Calculated properties

Q: What does r²SCAN+U give for BaLaBiMnO6 [P-1]?
A: The highest magnetic moment on any atom is 2.80 Bohr magnetons, the magnetic polarization J is 0.00 T and the energy of the lowest non-ferromagnetic order relative to the ferromagnetic state is -15.3 meV per magnetic atom.

Task: estimate the DFT-r2SCAN result for Li<sub>5</sub>RhO<sub>4</sub> [C2/m].
Answer: highest magnetic moment on any atom 1.13 Bohr magnetons, magnetic polarization J 0.00 T and energy of the lowest non-ferromagnetic order relative to the ferromagnetic state -6 meV per magnetic atom

Q: What does DFT-PBE give for Ag<sub>2</sub>MnO<sub>3</sub> [C2/m]?
A: The highest magnetic moment on any atom is 2.43 Bohr magnetons, the magnetic polarization J is 0.00 T and the energy of the lowest non-ferromagnetic order relative to the ferromagnetic state is -38.2 meV per magnetic atom.

Task: estimate the r²SCAN+rVV10 result for Ti3Bi [P4/mmm].
Answer: highest magnetic moment on any atom 1.07 Bohr magnetons, magnetic polarization J 0.00 T, absolute value of the spin polarization at E<sub>F</sub> 0.0 % and energy of the lowest non-ferromagnetic order relative to the ferromagnetic state -61 meV per magnetic atom

Task: estimate the DFT-r2SCAN result for tavorite LiV(PO<sub>4</sub>)(OH).
Answer: highest magnetic moment on any atom 1.56 Bohr magnetons, magnetic polarization J 0.27 T and energy of the lowest non-ferromagnetic order relative to the ferromagnetic state 1 meV per magnetic atom

Task: estimate the DFT-PBE result for tetragonal Ba2CuTeO6.
Answer: highest magnetic moment on any atom 0.52 Bohr magnetons, magnetic polarization J 0.00 T and energy of the lowest non-ferromagnetic order relative to the ferromagnetic state -23 meV per magnetic atom

Task: estimate the DFT-r2SCAN result for MgZrRu<sub>6</sub>B [F-43m].
Answer: highest magnetic moment on any atom 0.20 Bohr magnetons, magnetic polarization J 0.14 T, absolute value of the spin polarization at E<sub>F</sub> 18 % and energy of the lowest non-ferromagnetic order relative to the ferromagnetic state 1 meV per magnetic atom

Q: What does r²SCAN+rVV10 give for diaboleite (Pb2Cu(OH)4Cl2)?
A: The highest magnetic moment on any atom is 0.69 Bohr magnetons, the magnetic polarization J is 0.00 T and the energy of the lowest non-ferromagnetic order relative to the ferromagnetic state is -9 meV per magnetic atom.

Q: What does DFT-r2SCAN give for NaMn2FeO6 [Pmmn]?
A: The highest magnetic moment on any atom is 3.83 Bohr magnetons, the magnetic polarization J is 0.00 T and the energy of the lowest non-ferromagnetic order relative to the ferromagnetic state is -24.5 meV per magnetic atom.

Q: What does r²SCAN+U give for CaCr<sub>2</sub>O<sub>4</sub> (calcium chromite) [Fd-3m]?
A: The highest magnetic moment on any atom is 2.50 Bohr magnetons, the magnetic polarization J is 0.85 T and the energy of the lowest non-ferromagnetic order relative to the ferromagnetic state is 2 meV per magnetic atom.
As measured, CaCr2O4 (Pnma) has an ordered moment of 2.88 μB (for Cr, 1.5 K, neutron powder diffraction).

Task: estimate the r²SCAN+U result for Sr<sub>3</sub>Pb<sub>2</sub>Mn<sub>5</sub>O<sub>15</sub> [R-3].
Answer: highest magnetic moment on any atom 2.65 Bohr magnetons and magnetic polarization J 0.00 T

Task: estimate the DFT-r2SCAN result for MnCuZn [P-3m1].
Answer: highest magnetic moment on any atom 3.81 Bohr magnetons, magnetic polarization J 1.14 T, absolute value of the spin polarization at E<sub>F</sub> 25 % and energy of the lowest non-ferromagnetic order relative to the ferromagnetic state 8.5 meV per magnetic atom

Task: estimate the DFT-r2SCAN result for Mn<sub>3</sub>Co<sub>3</sub>Al<sub>2</sub> [Pn-3m].
Answer: highest magnetic moment on any atom 3.15 Bohr magnetons, magnetic polarization J 0.73 T, absolute value of the spin polarization at E<sub>F</sub> 100 % and energy of the lowest non-ferromagnetic order relative to the ferromagnetic state -109 meV per magnetic atom

Task: estimate the DFT-HSE06 result for Na(O<sub>2</sub>)<sub>2</sub> [C2/m].
Answer: highest magnetic moment on any atom 0.44 Bohr magnetons, magnetic polarization J 0.00 T and energy of the lowest non-ferromagnetic order relative to the ferromagnetic state -60 meV per magnetic atom

Task: estimate the r²SCAN+rVV10 result for BaNd2NiO5 [Immm] (remark: 4f moments left out).
Answer: highest magnetic moment on any atom 1.54 Bohr magnetons, magnetic polarization J 0.00 T and energy of the lowest non-ferromagnetic order relative to the ferromagnetic state -83 meV per magnetic atom

Task: estimate the r²SCAN+rVV10 result for BaMn(CO<sub>3</sub>)F<sub>2</sub> [P6<sub>3</sub>/m].
Answer: highest magnetic moment on any atom 4.09 Bohr magnetons, magnetic polarization J 0.00 T and energy of the lowest non-ferromagnetic order relative to the ferromagnetic state -13 meV per magnetic atom

Q: What does DFT-PBE give for Fe4Pt3Au [P4/mmm]?
A: The highest magnetic moment on any atom is 2.98 Bohr magnetons, the magnetic polarization J is 1.33 T, the absolute value of the spin polarization at E<sub>F</sub> is 41 % and the energy of the lowest non-ferromagnetic order relative to the ferromagnetic state is 17 meV per magnetic atom.

Task: estimate the DFT-r2SCAN result for Li<sub>2</sub>AuO<sub>2</sub> [I4/mmm].
Answer: highest magnetic moment on any atom 0.21 Bohr magnetons, magnetic polarization J 0.00 T, absolute value of the spin polarization at E<sub>F</sub> 0.0 % and energy of the lowest non-ferromagnetic order relative to the ferromagnetic state -1 meV per magnetic atom

Task: estimate the DFT-r2SCAN result for Mg<sub>3</sub>IrO<sub>6</sub> [R3] (remark: the magnetic order is undecided).
Answer: highest magnetic moment on any atom 1.14 Bohr magnetons and magnetic polarization J 0.00 T

Q: What does DFT-r2SCAN give for ScCoBi [F-43m]?
A: The highest magnetic moment on any atom is 1.11 Bohr magnetons, the magnetic polarization J is 0.00 T, the absolute value of the spin polarization at E<sub>F</sub> is 0.0 % and the energy of the lowest non-ferromagnetic order relative to the ferromagnetic state is -22.8 meV per magnetic atom.

Q: What does DFT-r2SCAN give for ScFe<sub>6</sub>Co<sub>6</sub> [R-3m]?
A: The highest magnetic moment on any atom is 3.06 Bohr magnetons, the magnetic polarization J is 2.01 T, the absolute value of the spin polarization at E<sub>F</sub> is 12 % and the energy of the lowest non-ferromagnetic order relative to the ferromagnetic state is 57 meV per magnetic atom.

Q: What does DFT-r2SCAN give for Cu<sub>2</sub>MnVS<sub>4</sub> [P-42m]?
A: The highest magnetic moment on any atom is 3.95 Bohr magnetons, the magnetic polarization J is 0.00 T and the energy of the lowest non-ferromagnetic order relative to the ferromagnetic state is -7 meV per magnetic atom.

Task: estimate the DFT-r2SCAN result for KCuGaO<sub>3</sub> [C2/c].
Answer: highest magnetic moment on any atom 0.56 Bohr magnetons, magnetic polarization J 0.00 T and energy of the lowest non-ferromagnetic order relative to the ferromagnetic state -83.2 meV per magnetic atom

Task: estimate the r²SCAN+U result for Cr<sub>2</sub>O<sub>3</sub> (chromic oxide) [Pbcn].
Answer: highest magnetic moment on any atom 2.38 Bohr magnetons, magnetic polarization J 0.00 T and energy of the lowest non-ferromagnetic order relative to the ferromagnetic state -19 meV per magnetic atom
In experiments on Cr2O3 (corundum, R-3c), the ordered moment is 2.76 μB (for Cr).

Task: estimate the DFT-r2SCAN result for Ni<sub>2</sub>MnGe [I4/mmm].
Answer: highest magnetic moment on any atom 3.66 Bohr magnetons, magnetic polarization J 1.17 T, absolute value of the spin polarization at E<sub>F</sub> 6 % and energy of the lowest non-ferromagnetic order relative to the ferromagnetic state 54 meV per magnetic atom

Q: What does DFT-r2SCAN give for Cu<sub>3</sub>V<sub>4</sub>S<sub>8</sub> [Cm] (remark: the magnetic order is undecided)?
A: The highest magnetic moment on any atom is 1.59 Bohr magnetons and the magnetic polarization J is 0.00 T.

Task: estimate the r²SCAN+rVV10 result for MnAs2O6 [P-31m].
Answer: highest magnetic moment on any atom 4.28 Bohr magnetons, magnetic polarization J 0.00 T and energy of the lowest non-ferromagnetic order relative to the ferromagnetic state -8 meV per magnetic atom

Task: estimate the DFT-r2SCAN result for U<sub>2</sub>Ni<sub>3</sub>Be [P6<sub>3</sub>/mmc].
Answer: highest magnetic moment on any atom 1.40 Bohr magnetons, magnetic polarization J 0.00 T, absolute value of the spin polarization at E<sub>F</sub> 0.0 % and energy of the lowest non-ferromagnetic order relative to the ferromagnetic state -12 meV per magnetic atom

Q: What does r²SCAN+rVV10 give for CsTiBr<sub>3</sub> [P6<sub>3</sub>/mmc]?
A: The highest magnetic moment on any atom is 1.45 Bohr magnetons and the magnetic polarization J is 0.00 T.

Task: estimate the DFT-HSE06 result for K<sub>4</sub>MgCr<sub>2</sub>F<sub>11</sub> [C2/c].
Answer: highest magnetic moment on any atom 3.12 Bohr magnetons, magnetic polarization J 0.00 T and energy of the lowest non-ferromagnetic order relative to the ferromagnetic state -4 meV per magnetic atom

Q: What does DFT-r2SCAN give for Rh<sub>2</sub>VGe [Fm-3m]?
A: The highest magnetic moment on any atom is 1.74 Bohr magnetons, the magnetic polarization J is 0.62 T, the absolute value of the spin polarization at E<sub>F</sub> is 74 % and the energy of the lowest non-ferromagnetic order relative to the ferromagnetic state is 25.4 meV per magnetic atom.

Task: estimate the DFT-r2SCAN result for CsMg2Mn2As3 [P4mm].
Answer: highest magnetic moment on any atom 4.08 Bohr magnetons, magnetic polarization J 0.00 T and energy of the lowest non-ferromagnetic order relative to the ferromagnetic state -330 meV per magnetic atom